DFT results

| crystal | space group | system | experiment | functional | remark | result |
|---|---|---|---|---|---|---|
| ScInAl2N4 | P-4m2 | at 5 GPa | - | DFT-r2SCAN | without LO-TO splitting | top zone-centre optical mode 779 cm^-1 |
| tetragonal Sr-Y-Al compound SrYAl₄ | I4̄m2 | - | - | DFT-r2SCAN | - | near-Fermi-level density of states (DOS, window half-width ≈ 0.2 eV) 0.620 states/eV per atom |
| TiRh2In | P4/mmm | - | - | DFT-HSE06 | - | computed energy band gap 0.00 eV |
| tetragonal Cu₂GaSi (copper gallium silicide) | P4/mmm | - | - | DFT-r2SCAN | - | computed energy band gap 0.00 eV |
| triclinic Ba₂Te₂SeS | P1 | - | - | HISS | doubtful: the k-mesh, or the interpolation on it, may be too coarse | computed energy band gap 1.35 eV |
| tetragonal Mg₂GeSiP₄ | I4̄ | same cell size and shape as Mg₂SnSiP₄ | - | DFT-HSE06 | - | computed min. direct gap 2.372 eV |
| β-yttrium disilicate | C2/m | - | shear modulus = 65 GPa, Young's modulus = 188 GPa (beta (type C), ceramic, 300 K, nanoindentation), Poisson's ratio = 0.32 | PET-OMAD-S (machine-learned potential) | - | polycrystalline shear modulus in the Voigt-Reuss-Hill approximation 59.33 GPa; Hill Young's modulus E_H 156.0 GPa; VRH Poisson's ratio 0.315; longitudinal sound velocity v_l (polycrystalline) 7.381 km/s; transverse acoustic velocity v_T in polycrystalline form 3.836 km/s; Debye temperature derived from elastic moduli 544.2 K |
| Cd2Zn2STe3 | Pm | on the lattice of Hg2Zn2STe3 | - | PET-OMat-S (machine-learned potential) | without LO-TO splitting | top zone-centre optical mode 228 cm^-1 |
| tetragonal Mn-Fe-Al compound Mn₂FeAl₃ | P4/mmm | - | - | PBEsol+SOC | - | near-Fermi-level density of states (DOS, window half-width ≈ 0.2 eV) 0.757 states/eV per atom; max. atomic spin moment m_s 2.031 μB; largest absolute orbital contribution to an atom's magnetic moment 0.042 μB |
| rhombohedral Na₂GeTeO₆ | R3̄ | - | - | TASK | - | hole effective mass (harmonic mean over directions) 2.013 m_0 |
| YCu2As2 | P-3m1 | - | - | OFR2 | - | near-Fermi-level density of states (DOS, window half-width ≈ 0.2 eV) 0.451 states/eV per atom |
| trigonal Ta₂Mo₂S₇Se | P3m1 | - | - | optB86b-vdW | doubtful: it includes the strain energy of another functional's geometry | formation energy from the elements -0.92 eV atom⁻¹ |